First-principles data

LiCrO2 [C2/c, #15] / r2SCAN+U / volume per atom 8.5 Å3/atom [observed: LiCrO2 (R-3m): volume 8.76 Å³/atom (diffraction)]
MoAl4C3 [R3m, #160] / DFT (r2SCAN) / volume per atom 12.2 Å3/atom
BaTi18N18 [Cmmm, #65], NSP calculation / DFT (r2SCAN) / volume per atom 10.8 Å3/atom
Ti4Si [Fmmm, #69] / DFT (r2SCAN) / volume per atom 16.4 Å3/atom
NaAuHfO3 [C2/m, #12], NSP calculation / DFT (r2SCAN) / volume per atom 14.3 Å3/atom
zinc-blende MnSe [F-43m, #216] / r2SCAN+rVV10 / volume per atom 24.5 Å3/atom [observed: volume 24.64 Å³/atom (diffraction)]
CoBO3 [R-3c, #167] / DFT (r2SCAN) / volume per atom 7.8 Å3/atom
Si2CO6 [I4/m, #87] / r2SCAN+rVV10 / volume per atom 13.6 Å3/atom